PET-OMat-S (machine-learned potential) gives GeSi₈C (R3m, no. 160) a volume per atom of 18.6 Å^3/atom.

DFT-PBEsol predicts that BaCaTe2 (P4/mmm) has a volume per atom of 37.1 Å^3/atom.

r2SCAN+rVV10 predicts that Mn₂TiS₆ (C2/m, no. 12) has a volume per atom of 18.9 Å^3/atom.

DFT-PBEsol gives MoNaRbF₆ (P312, no. 149) a volume per atom of 18.7 Å^3/atom.

DFT-r2SCAN gives AlGaCu₂Se₄ (Aem2, no. 39) ((001) in-plane biaxial strain of +3.6%) a volume per atom of 22.4 Å^3/atom.

DFT-PBEsol predicts that Ir₄Nb₃Ge₄ (Immm, no. 71) has a volume per atom of 15.7 Å^3/atom.

MS2 gives InScYN₃ (Imm2, no. 44) (under uniaxial strain of +1.5% in the [001] direction) a volume per atom of 13.0 Å^3/atom.

DFT-r2SCAN gives PdAuAl2 (P-3m1) a volume per atom of 17.4 Å^3/atom.

DFT-r2SCAN gives Y₃La₅Sb₈ (R3̄m, no. 166) a volume per atom of 33.3 Å^3/atom.

DFT-r2SCAN gives IrRh6Cd (P4/mmm) a volume per atom of 14.4 Å^3/atom.

MACE-MPA-0 (machine-learned potential) predicts that TiNi3 (P21/m) has a volume per atom of 11.9 Å^3/atom. In the lab, TiNi3 (P63/mmc) shows a volume of 11.67 Å³/atom (diffraction).

DFT-r2SCAN predicts that MgGaZn₂ (Pmma, no. 51) (under uniaxial strain of +2% in the [001] direction) has a volume per atom of 16.6 Å^3/atom.

PET-OMAD-S (machine-learned potential) gives TiNb3CN3 (P3m1) (+1.6% biaxial strain in the (0001) plane) a volume per atom of 10.7 Å^3/atom.

DFT-r2SCAN gives Hg₄SSeTe₂ (C2, no. 5) a volume per atom of 31.5 Å^3/atom.

DFT-r2SCAN gives CuAgSr₂S₂F₂ (P4̄m2, no. 115) a volume per atom of 17.9 Å^3/atom.

r2SCAN+D4 gives delafossite CuLaO₂ ((101̄0) in-plane biaxial strain of -1.6%) a volume per atom of 17.6 Å^3/atom. Experimentally, unstrained CuLaO2 (R-3m) has a volume of 18.10 Å³/atom (diffraction).